Simulation summary

Formula	Symmetry	Case	Functional	Remark	Result	observed
FePdPt2	I4/mmm	-	LDA	-	electronic density of states near the Fermi level (within about 0.2 eV) 0.992 states/eV per atom; average band velocity magnitude at EF 3.134 10⁵ m/s; spin polarization near the Fermi level -5.95 %; largest atomic spin magnetic moment 2.982 μB	-
Hf2V2WMo	C2/m	-	LDA	-	electronic density of states near the Fermi level (within about 0.2 eV) 1.138 states/eV per atom	-
tetragonal CSi3	P-4m2, tetragonal	-	r²SCAN	-	electronic density of states near the Fermi level (within about 0.2 eV) 0.075 states/eV per atom; G_VRH 96.25 GPa; Hill-averaged Young's modulus 232.5 GPa; elastic constant C11 231.7 GPa; elastic constant C12 71.02 GPa; elastic constant C13 82.34 GPa	-
hexagonal CSSn2	P63/mmc, hexagonal	-	LAK	doubtful	electronic density of states near the Fermi level (within about 0.2 eV) 0.288 states/eV per atom	-
YS	Fm-3m	on the lattice of LaS	optB88-vdW	-	electronic density of states near the Fermi level (within about 0.2 eV) 0.593 states/eV per atom; average band velocity magnitude at EF 7.092 10⁵ m/s; G_VRH 18.11 GPa; Hill-averaged Young's modulus 45.74 GPa; elastic constant C11 78.65 GPa; elastic constant C12 8.88 GPa	unstrained YS (Fm-3m): shear modulus = 48.88 GPa (single crystal, isotropic average of ultrasonic single-crystal elastic constants), Young's modulus = 125.5 GPa (single crystal, isotropic average of ultrasonic single-crystal elastic constants), C11 = 250 GPa, C12 = 20 GPa
monoclinic Re2TaV	P2/m, monoclinic	on the lattice of TaNbRe2	rev-vdW-DF2	-	electronic density of states near the Fermi level (within about 0.2 eV) 0.621 states/eV per atom; average band velocity magnitude at EF 5.103 10⁵ m/s	-
tetragonal C3NiP4	I-42m, tetragonal	-	PBEsol	-	electronic density of states near the Fermi level (within about 0.2 eV) 0.044 states/eV per atom	-
orthorhombic Al6MoNb	Cmmm, orthorhombic	-	r²SCAN	-	electronic density of states near the Fermi level (within about 0.2 eV) 0.362 states/eV per atom; G_VRH 101.8 GPa; Hill-averaged Young's modulus 247.1 GPa; Voigt-Reuss-Hill Poisson ratio ν_VRH 0.214; polycrystalline longitudinal elastic wave velocity vl 7.662 km s⁻¹; isotropic aggregate VS 4.620 km s⁻¹	-
hexagonal HfN2W	P-6m2, hexagonal	-	r²SCAN	-	electronic density of states near the Fermi level (within about 0.2 eV) 0.218 states/eV per atom; average band velocity magnitude at EF 2.735 10⁵ m/s	-
tetragonal Ca2NbO6Sn	P4/mmm, tetragonal	-	r²SCAN	-	electronic density of states near the Fermi level (within about 0.2 eV) 0.340 states/eV per atom	-
monoclinic GeSiZr	C2/c, monoclinic	-3.6% uniaxial strain along [001], other dimensions held	PBEsol	-	electronic density of states near the Fermi level (within about 0.2 eV) 0.309 states/eV per atom; E_strain 24.32 meV per atom; applied uniaxial stress (σ > 0 for tension) -13.06 GPa	-
GaAlNSb	R3m	at 4 GPa	PBE+D4	doubtful: the k-mesh, or the interpolation on it, may be too coarse	electronic density of states near the Fermi level (within about 0.2 eV) 0.241 states/eV per atom; average band velocity magnitude at EF 9.061 10⁵ m/s	-